Computed values

We ran r²SCAN on cubic Au3Pt (Pm-3m) (same cell size and shape as PtPd3) and found that its mean nearest-neighbor separation is 2.766 Å and its ⟨dNN⟩ (Au site, 12-fold coordination) is 2.766 Å.

When cubic SnCo4Zr (F-43m) is calculated with PBEsol, the volume is 13.1 Å³/atom.

We ran PBEsol on BeCd3ZnTe5 (R3m) and found that its Debye temperature (elastic) is 186.7 K.

When CsCl-type ruthenium aluminide is calculated with PET-OMAD-S (machine-learned potential), the volume is 13.2 Å³/atom. In the lab, RuAl (Pm-3m) shows a volume of 13.39 Å³/atom (diffraction).

We ran HSE06 on cubic Rh4Zr4AsP3 (P-43m) (remark: doubtful: it includes the strain energy of another functional's geometry) and found that its enthalpy of mixing ΔH_mix from the F-43m end members ZrRhAs and ZrRhP is 3.838 meV atom⁻¹.

We ran PBEsol on rhombohedral Al2In3SbAs4 (R3m) and found that its VRH shear modulus G is 27.11 GPa, its VRH Young's modulus is 70.19 GPa, its C11 is 96.58 GPa, its C12 is 39.10 GPa, its C13 is 32.86 GPa and its C33 is 110.3 GPa.

When tetragonal TiTlAuAg2Te4 (P-42m) is calculated with HSE12, the theoretical lowest direct bandgap is 2.292 eV, the C11 is 40.59 GPa, the C12 is 24.12 GPa, the C13 is 24.36 GPa, the C33 is 42.44 GPa and the C44 is 2.08 GPa.

When tetragonal NbTaTi2Ge4As4 (I4mm) is calculated with HSE06, the volume is 16.5 Å³/atom.

We ran r²SCAN on rhombohedral Zn2Mg3S3Se2 (R3m) (under 2 GPa pressure) and found that its theoretical VBM–CBM gap is 2.76 eV.

When trigonal Ti2SSeTe2 (P3m1) is calculated with rMS-RPBEl, the electronic density of states near the Fermi level (within about 0.2 eV) is 0.368 states/eV per atom.

When hexagonal CuIn (P63/mmc) (under 5 GPa pressure) is calculated with r2SCAN+SOC, the volume is 17.6 Å³/atom.

When tetragonal Hg4BeSe5 (I-4) is calculated with PET-OMAD-S (machine-learned potential), the volume is 25.7 Å³/atom.

When hexagonal VMoTe4 (P-6m2) is calculated with optB88-vdW, the largest atomic spin magnetic moment is 0.960 μ_B.

When rhombohedral PbCdF6 (R-3) (-1.5% (0001) biaxial strain) is calculated with r²SCAN, the volume is 15.3 Å³/atom.

We ran HSE06 on orthorhombic cobalt monoboride (Pnma) (+3% (010) biaxial strain) and found that its lowest q = 0 optical phonon frequency ν_opt (minus sign if imaginary) is 158.6 cm^-1.

When monoclinic In3AlP3Sb (Pm) (+2.4% [100] uniaxial strain) is calculated with r²SCAN, the distance from In to its farthest first-shell neighbor is 2.796 Å and the avg. transverse strain εT is -0.789 %.

We ran WC on tetragonal La4Mg6CaBa (I4/mmm) and found that its volume is 31.4 Å³/atom.

When trigonal ZrSiC2 (P3m1) (-2.4% (0001) biaxial strain) is calculated with PET-OMAD-S (machine-learned potential), the volume is 12.9 Å³/atom.

When trigonal ZrSn3Se8 (P-3m1) is calculated with r2SCAN+rVV10, the orientationally averaged effective hole mass (harmonic average) is 0.316 m_e.

When tetragonal NiHf4Si (I422) is calculated with optB88-vdW, the volume is 18.3 Å³/atom.

We ran PBEsol on hexagonal Nb2Zr3TiN6 (P-6m2) and found that its C33 is 586.3 GPa, its C44 is 120.0 GPa, its polycrystalline Poisson's ratio ν (Hill average) is 0.272, its longitudinal acoustic velocity (polycrystalline average) is 8.134 km s⁻¹, its transverse acoustic velocity vT in polycrystalline form is 4.549 km s⁻¹ and its Debye temperature (elastic) is 680.2 K.

We ran LDA on L21 Fe2MnSi and found that its net magnetic moment μ is 0.75 μ_B/atom. When it is measured, the saturation moment per atom is 0.4625 μB (2 K, spontaneous magnetization).

When trigonal silicon phosphide (P-3m1) is calculated with HSE06+D3(BJ), the theoretical VBM–CBM gap is 1.03 eV. Measurements on SiP (Cmc21) find a band gap of 1.71 eV.

We ran LDA on trigonal Ti4CSb2N (P-3m1) (remark: doubtful: it includes the strain energy of another functional's geometry) and found that its E_f is -1.06 eV atom⁻¹.